DFT results

[r2SCAN] Ba2Sr2Ti3GeO12 (R-3m, rhombohedral) (remark: without LO-TO splitting): top zone-centre optical mode = 854 cm⁻¹
[PBEsol] Na2Sr2Tl (I4/mmm, tetragonal): volume = 37.6 Å3/atom
[r²SCAN+rVV10] α-ZrI2 (P21/m): magnetic moment = 0.00 μB per atom
[r2SCAN] V6IrGa (Pm-3, cubic): volume = 13.4 Å3/atom
[PBE] Ba4Hg3 (I-43d, cubic): density = 6.46 g/cc, energy above the lowest-energy combination of other phases = 75 meV per atom, E_coh = 1.56 eV per atom, density of states at the Fermi level = 1.74 per eV per atom
[r²SCAN+D4] HgCdAsBr (Pmma): density = 6.28 g/cc, energy above the lowest-energy combination of other phases = 11 meV per atom
[r²SCAN+rVV10] Zr5Ru (P4/mmm): volume = 21.0 Å3/atom
[r²SCAN+rVV10] BaCu2As2 (I4/mmm, tetragonal): ratio of the second-largest to the largest principal plasma energy = 1
[r²SCAN+rVV10] CsBi2ClF6 (Pnnm): density = 6.27 g/cc, energy above the lowest-energy combination of other phases = 38 meV per atom, E_coh = 3.82 eV per atom
[r²SCAN+rVV10] Ge3Te2I2 (R-3m, rhombohedral): density = 5.72 g/cc, E_coh = 3.00 eV per atom
[r²SCAN with spin-orbit coupling] InPS4 (I-4, tetragonal): spin splitting at the bottom of the conduction band with the r2SCAN meta-GGA = 0.000 meV, VBM spin splitting (r2SCAN) = 0.000 meV, αR (CBM, r2SCAN) = 0.02 eV Å, r2SCAN Rashba coefficient αR at the valence band maximum = 0.02 eV Å, r2SCAN VBM valley splitting = 0.000 meV
[isotropic Eliashberg theory in PBEsol] LuHf2Nb3In2 (P4/mmm, tetragonal): Tc (isotropic Migdal–Eliashberg) = 4.1 K
[r2SCAN] C-type scandium oxide: static dielectric constant ε0 = 15.6 [experimental value: static permittivity 14]
[r2SCAN] ScAl(PO4)2 (I-4m2): density = 3.73 g/cc, energy above the lowest-energy combination of other phases = 158 meV per atom, E_coh = 5.95 eV per atom
[r²SCAN+rVV10, averaged at 300 K] TlYSe2 (R3m): average hole effective mass = 0.32 m₀
[r²SCAN+rVV10] Rb2NiS2 (Immm, orthorhombic): magnetic moment = 0.00 μB per atom